## Pt3CTe (P2/m)
r2SCAN+rVV10 results
formation energy: -0.07 eV/atom

## CaSeO4 (P-43m)
r2SCAN results
formation energy: -1.65 eV/atom
measured: CaSeO4 (phase not stated): formation enthalpy = -265.25 kcal/mol (298 K)

## Zr2Fe (I4/mmm)
r2SCAN results
magnetic moment: 0.48 μB/atom

## ZrV2O5 (P21/c)
HSE06 results
volume: 10.7 Å³/atom

## LiCo6P4 (P-6m2)
r2SCAN results
formation energy: -0.56 eV/atom

## 1T-CrSe2
r2SCAN+rVV10 results
density: 5.74 g/cm³
energy above competing phases: 43 meV/atom
cohesive energy: 3.70 eV/atom
states at Fermi level: 0.49 per eV per atom

## MnAlSi (I4mm)
r2SCAN results
bulk modulus: 174 GPa

## Zn3O (Cmcm)
r2SCAN results
formation energy: -0.43 eV/atom

## Bi2NiHfO6 (P-1)
r2SCAN+U+rVV10 results
largest atomic moment: 1.66 μB
magnetisation: 0.00 T
lead of parallel spins over the best other order: -58 meV per magnetic atom

## Cr2Zn(10-12) (P-3m1)
r2SCAN results
work function: 3.78 eV

## NiV2O4 (Imma)
r2SCAN+U results
formation energy: -2.11 eV/atom

## Ag2ZnSb (C2/m)
r2SCAN+rVV10 results
formation energy: 0.00 eV/atom

## C3Sb4 (R-3m)
r2SCAN+rVV10 results
density: 5.07 g/cm³
energy above competing phases: 50 meV/atom
cohesive energy: 4.85 eV/atom
states at Fermi level: 0.08 per eV per atom

## Fe7Ni2Al (P4/mmm), double counting: fixed, bands: r2scan, kelvin: 600
r2SCAN+DMFT at 600 K with a fixed double counting results
magnetic ions' share of the states at the poorer edge of the gap by DMFT, taken as 0 if there is no gap or a wide band sets it: 0.00 %

## Ba2SrAl2N4 (P2/c)
r2SCAN results
volume: 17.1 Å³/atom

## ZrV2O6 (Pnma)
r2SCAN+U results
volume: 10.3 Å³/atom

## TeO2 (P21/c)
a learned potential, harmonic, on a structure that the potential relaxed and DFT didn't results
lowest optical phonon at Γ (negative if imaginary) by a learned potential: 58 cm⁻¹
highest phonon at Γ without the LO shift by a learned potential: 755 cm⁻¹
lowest phonon among the waves that double the cell (negative if imaginary) by a learned potential: 25 cm⁻¹
top of the phonon spectrum by a learned potential: 827 cm⁻¹
mean phonon frequency by a learned potential: 340 cm⁻¹
ratio of the lowest phonon gap's upper edge to its lower (1 if there is no gap) by a learned potential: 1.15
measured: TeO2 (alpha-TeO2 tetragonal, P41212): highest zone-centre phonon = 784 cm⁻¹ (single crystal, polarized Raman)

## Sr2Nb5O9 (P4/mmm)
r2SCAN results
magnetic moment: 0.00 μB/atom

## Ni3Ga2As (Pnma)
r2SCAN results
volume: 13.3 Å³/atom

## NaMn2Ge2 (I4/mmm)
r2SCAN results
shear modulus: 31 GPa
Young's modulus: 78 GPa

## InVO4 (Pnma)
r2SCANh results
volume: 12.2 Å³/atom
measured: InVO4 (Cmcm): volume = 13.53 Å³/atom (diffraction)

## Ta2VNi6Ga3 (I4/mmm)
r2SCAN results
bulk modulus: 211 GPa

## BiAuO(SO4) (P21/c)
r2SCAN+rVV10 results
computed least direct gap: 0.34 eV

## Cs2Sn2Se3(201) (P213)
r2SCAN results
remark: perhaps lowered by a distortion
surface energy: 0.12 J/m2